Simulation summary

1. ordered Mg0.5Zn0.5S0.25Se0.75 in P3m1, No. 156, under uniaxial strain of +2% in the [11-20] direction: r2SCAN meta-GGA static dielectric constant 8.3
2. PdTl2F6 in Fm-3m, No. 225, -2.25% strain along [110], no Poisson relaxation: r2SCAN meta-GGA static dielectric constant 11.3
3. ordered Rb0.5K0.5LiSe in P4mm, No. 99, (110)-plane biaxial strain: -3%: DFT (PBEsol) static dielectric constant 8.0
4. Na2PdS2 in Immm, No. 71: r2SCAN+D3(BJ) static dielectric constant 11.9
5. KBrCl2 in R-3m: DFT-LDA static dielectric constant 11.1
6. post-perovskite magnesium metagermanate, under uniaxial strain of +2.25% in the [010] direction: DFT (PBEsol) static dielectric constant 23.3 [experimental value: unstrained MgGeO3 (Pbca): static permittivity 6.8 (polycrystal, microwave dielectric measurement)]
7. K2InBiI4Br2 in P1, No. 1: DFT (PBEsol) (remark: doubtful) static dielectric constant 17.3
8. Ra4SO3 in C2/m: r2SCAN meta-GGA static dielectric constant 19.0
9. ZrMo2O8 in Pmn21, +1% uniaxial strain along [001]: DFT (PBEsol) static dielectric constant 12.5
10. BiTeF in P63mc, No. 186, +2% (0001) biaxial strain, out-of-plane dimension fixed: DFT (PBEsol) static dielectric constant 40.9
11. Sc2ZnSnO6 in R3, No. 146, under uniaxial strain of -1% in the [0001] direction: DFT (PBEsol) static dielectric constant 17.7
12. ordered NaInSe0.5Te1.5 in C2, No. 5: DFT (PBEsol) (remark: doubtful) static dielectric constant 9.5
13. Rb2AsF5 in I4mm, No. 107: DFT (PBEsol) static dielectric constant 7.0
14. ordered NaHf1.5Zr0.5N3 in Cm, No. 8: r2SCAN meta-GGA static dielectric constant 33.7
15. BeZnCd2S4 in P-42m, No. 111: r2SCAN meta-GGA static dielectric constant 8.9
16. Ba2ZnO3 in C2/c, No. 15: DFT (PBEsol) static dielectric constant 19.9
17. Ca2MgS3 in P-3m1, No. 164: DFT (PBEsol) static dielectric constant 12.8
18. silicon(IV) oxide (SiO2) in Ibam, No. 72, under uniaxial strain of -3.6% in the [100] direction: DFT (PBEsol) static dielectric constant 4.7 [experimental value: unstrained SiO2 (amorphous): static permittivity 3.78 (298 K)]
19. CaCu2SiS4 in I-42m: r2SCAN+D4 static dielectric constant 9.9
20. Ge3N4 in P31c, +1.2% biaxial strain in the (11-20) plane: r2SCAN meta-GGA static dielectric constant 9.2 [experimental value: Ge3N4 (phase not stated): static permittivity 6.5 (film)]
21. LaYV2O8 in I-4m2, No. 119, under 6 GPa: DFT (PBEsol) static dielectric constant 11.3
22. HgBe3S3Se in R3m, No. 160, under uniaxial strain of +2% in the [11-20] direction: r2SCAN meta-GGA static dielectric constant 10.5
23. SrPtTeO6 in P312: r2SCAN meta-GGA static dielectric constant 8.7
24. BeCd3S2Te2 in Fmm2, No. 42: DFT (PBEsol) (remark: doubtful) static dielectric constant 11.3
25. ordered Hf0.5Ti0.5SiC2 in P3m1, No. 156: r2SCAN meta-GGA static dielectric constant 16.4
26. ordered Mg0.5Zn0.25Cd0.25Se in Cm, No. 8, (010)-plane biaxial strain: +1%: DFT (PBEsol) static dielectric constant 8.9
27. Mg3Zn4O7 in R3m, No. 160, (0001)-plane biaxial strain: +1%: DFT (PBEsol) (remark: doubtful) static dielectric constant 8.3
28. KInS in P21/m, No. 11, (001)-plane biaxial strain: +3%: DFT (PBEsol) static dielectric constant 15.1
29. MgZn5S4Te2 in Cm, No. 8, same cell size and shape as CdZn5S4Te2: DFT (PBEsol) (remark: doubtful) static dielectric constant 9.9
30. CsAgI2 in P4/nmm, No. 129, same cell size and shape as CsAgBr2: DFT (PBEsol) static dielectric constant 7.6
31. Ca2GaSbO6 in I4/m, No. 87: r2SCAN meta-GGA static dielectric constant 22.5
32. MgZn2WN4 in I-42m, No. 121: DFT (PBEsol) static dielectric constant 11.9